First-principles data

PdFe₃Li₃O₈ (R-3m, rhombohedral), -1.6% biaxial strain in the (0001) plane by MACE-MPA-0 (machine-learned potential) → mean atomic volume 10.3 Å³/atom
ScNbC2 (R-3m) by PBE → mean atomic volume 11.7 Å³/atom
cadmium dolomite (CdMgC₂O₆) by PBEsol → mean atomic volume 10.3 Å³/atom [observed: volume 10.30 Å³/atom (diffraction)]
V₂CrNbTa₂C₄ (Pm, monoclinic) by AM05 → mean atomic volume 11.1 Å³/atom